Computed values

Within PBEsol, hexagonal close-packed Os (external pressure of 6 GPa) is found to have a ρ0λ within the basal plane of 6.309 10⁻¹⁶ Ω m² and a ρλ product along [001] of 4.276 10⁻¹⁶ Ω m².

Within PET-OMat-S (machine-learned potential), Ba2NH in R-3m (-0.5% biaxial strain in the (0001) plane) is found to have a cell volume per atom of 24.6 Å³/atom. Experimentally, unstrained Ba2NH (R-3m) has a volume of 23.97 Å³/atom (293 K, diffraction).

HfRuPdSi2 in I-4m2 was studied in PBE, where its E_form equals -0.68 eV per atom.

rhombohedral perovskite LaAlO3 ((0001) plane strained biaxially by +0.5%) was studied in PBEsol (remark: without LO-TO splitting), where its top zone-centre optical mode equals 744 cm-1.

Within PBEsol, NbRu2Al in P4/mmm is found to have an E_form of -0.57 eV per atom.

antifluorite Na2O (-3% axial strain in the [001] direction) was studied in LAK, where its energy relative to the unstrained structure equals 3.711 meV/atom and its uniaxial stress (tension positive) equals -2.821 GPa.

delta-HAlO2 in Pmn2_1 ((001) plane strained biaxially by -1.5%) was studied in MACE-MPA-0 (machine-learned potential), where its cell volume per atom equals 7.1 Å³/atom. In the lab, unstrained HAlO2 (Pmn21) shows a volume of 7.05 Å³/atom (diffraction).

Within PBE, lonsdaleite-type Sn is found to have a cell volume per atom of 36.7 Å³/atom. In the lab, Sn (I41/amd) shows a volume of 27.05 Å³/atom (diffraction).

Within HSE06@PBE, CaCl2 in Fm-3m is found to have a calculated smallest direct gap of 6.413 eV. Experimentally, CaCl2 (Pnnm) has a band gap of 10.5 eV (single crystal, XPS and quantum yield).

rock-salt ScAs in Fm-3m (at 2 GPa) was studied in r²SCAN, where its ρ(300 K) equals 15.7 μΩ cm. In the lab, ScAs (Fm-3m) at ambient pressure shows a resistivity of 219 μΩ cm (powder, 300 K, four-lead).

antiperovskite La3InN in Pm-3m was studied in LDA, where its density of electronic states g(E) within roughly 0.2 eV on either side of the Fermi level equals 0.529 states/eV per atom.

Within RPBE, SnGeSSe in R3m (-1.5% biaxial strain in the (0001) plane) is found to have an energy relative to the unstrained structure of 2.658 meV/atom and a ⟨σ∥⟩ (tension positive) of -1.091 GPa.

zinc-blende BP (external pressure of 10 GPa) was studied in GW (G₀W₀@PBE), where its calculated smallest direct gap equals 4.410 eV. Experimentally, BP (F-43m) has a smallest direct gap of 4.25 eV (film, photo- and electroreflectance).

Within PBEsol, zinc-blende ZnTe is found to have a cell volume per atom of 27.9 Å³/atom. Experimentally, ZnTe (F-43m) has a volume of 28.22 Å³/atom (diffraction).

Within PBE, rock-salt LiBr in Fm-3m (remark: without LO-TO splitting) is found to have a top zone-centre optical mode of 142 cm-1. As measured, LiBr (Fm-3m) has a highest zone-centre phonon of 170 cm⁻¹ (film, far-infrared transmission).

antifluorite K2Te was studied in PBEsol, where its cell volume per atom equals 43.9 Å³/atom. Experimentally, it has a volume of 45.15 Å³/atom (diffraction).

Within r²SCAN, NbTaVC2 in R3m is found to have a cell volume per atom of 11.9 Å³/atom.

In in I4/mmm was studied in SevenNet-0 (machine-learned potential) (remark: doubtful), where its cell volume per atom equals 27.7 Å³/atom. Experimentally, it has a volume of 25.49 Å³/atom (diffraction).

Ta3Sb in Pm-3n was studied in PBEsol (remark: without LO-TO splitting), where its top zone-centre optical mode equals 219 cm-1.

Ni2Ga3 in P-3m1 (+2% biaxial (0001) strain at constant perpendicular cell length) was studied in r²SCAN, where its ρλ product along [001] equals 19.28 10⁻¹⁶ Ω m² and its ⟨σ∥⟩ (tension positive) equals 5.922 GPa.

Within PBEsol, W2Ta in I4/mmm is found to have a lowest optical phonon frequency at Γ (imaginary shown as negative) of 162.4 cm-1, a ρph(300 K) in the ab plane of 3.361 μΩ cm, a phonon-induced electrical resistivity in the c direction at room temperature of 4.033 μΩ cm, an electron-phonon interaction constant lambda of 0.154 and a 300 K electron mean free path of 29.00 nm.

cubic BAs in F-43m (+1% biaxial strain in the (001) plane) was studied in PBE+D4, where its cell volume per atom equals 13.8 Å³/atom. In the lab, unstrained BAs (F-43m) shows a volume of 13.63 Å³/atom (diffraction).

TaHfC2 in P4/mmm was studied in PBEsol, where its C13 equals 123.5 GPa, its C33 equals 649.1 GPa, its C44 equals 189.9 GPa, its direction-averaged Drude plasma frequency equals 6.551 eV, its ħω_p,ab equals 6.409 eV and its bare c-axis plasma frequency ωp,c equals 6.825 eV.

Within PBEsol, ScGaAlN3 in P3m1 is found to have a C13 of 93.64 GPa, a C33 of 506.5 GPa, a C44 of 120.5 GPa, a polycrystalline Poisson's ratio ν (Hill average) of 0.241, a longitudinal sound velocity vl (polycrystalline) of 8.976 km/s and an isotropic aggregate VS of 5.243 km/s.

Within PBE, ZnSiN2 in R3m (-3% biaxial strain in the (0001) plane) is found to have a calculated band gap of 0.88 eV.

Ta2Be in I4/mcm was studied in PBEsol, where its ρph(300 K) in the ab plane equals 43.92 μΩ cm, its phonon-induced electrical resistivity in the c direction at room temperature equals 26.70 μΩ cm, its electron-phonon interaction constant lambda equals 0.639 and its 300 K electron mean free path equals 3.570 nm.

LaZn5 in P6/mmm was studied in LDA, where its E_form equals -0.31 eV per atom. Experiment gives it a formation enthalpy of -0.3254 eV/atom (powder, 298 K, solution calorimetry in liquid tin).

Within HSEsol, zinc-blende ZnSe in F-43m (+2% biaxial strain in the (111) plane, other dimensions held) is found to have a calculated smallest direct gap of 2.124 eV. As measured, unstrained ZnSe (F-43m) has a band gap of 2.7 eV (bulk).

Within PBE, Al3N2Sb in P3m1 is found to have a cell volume per atom of 15.7 Å³/atom.

Within PBEsol, rock-salt CaO in Fm-3m is found to have a B0 of 116 GPa. Measurements on it find a bulk modulus of 111 GPa (halite, static compression).

NbW in Pm-3m (1 + 1 superlattice) was studied in r²SCAN, where its calculated band gap equals 0.00 eV.

Within r2SCAN+rVV10, LiYS2 in R-3m is found to have an E_form of -2.19 eV per atom.